First-principles data

Calculations on PbBi₂Te₄ [I4̄m2] with r2SCAN (remark: doubtful: it includes the strain energy of another functional's geometry) yield an energy of formation of -0.21 eV/atom. When PbBi2Te4 (R-3m) is measured, the formation enthalpy is -150 kJ/mol.

Calculations on PdNiGe₄ [R3̄m] with LDA yield a density of states within about 0.2 eV of the Fermi level of 0.393 states/eV per atom.

With r2SCAN, we obtain for Co₂InVO₆ [Cmcm] a net moment of 0.00 μB/atom.

With PBE+D3(BJ), we obtain for CrO₃ [Ama2] (-1.5% uniaxial strain along [001]) a volume of 14.5 Å³/atom. When unstrained CrO3 (Ama2) is measured, the volume is 14.71 Å³/atom (diffraction).

Calculations on CoNi₃Cu₂Sn₂ [Pm] with PBE yield a density of states within about 0.2 eV of the Fermi level of 0.721 states/eV per atom and a spin polarisation near the Fermi level of -18.39 %.

Calculations on MgHgS₂ [P4̄m2] with r2SCAN yield a mean electron mass of 0.18 m_e.

Calculations on Ti₄Ni₃P₈ [P4̄m2] (-1.6% biaxial strain in the (001) plane) with PBE yield a strain normal to the (001) plane of 1.599 %.

Calculations on RhNi2AgAl4 [P4/mmm] with PET-OMat-S (machine-learned potential) yield an energy of formation of -0.55 eV/atom.

With PBE, we obtain for Li₂CSe₃ [P6₃/mcm] a density of states within about 0.4 eV of the Fermi level of 0.178 states/eV per atom.

With PBEsol, we obtain for Zn₂SSe [P3m1] a volume of 20.7 Å³/atom.

Calculations on GaAl₄PAs₄ [R3m] with PET-OMat-S+D3(BJ) (machine-learned potential) (remark: without LO-TO splitting) yield a top optical phonon of 441 cm-1.

Calculations on AgNiPI [R3m] with PBE yield a density of states within about 0.2 eV of the Fermi level of 0.533 states/eV per atom and a mean Fermi velocity of 3.328 10⁵ m/s.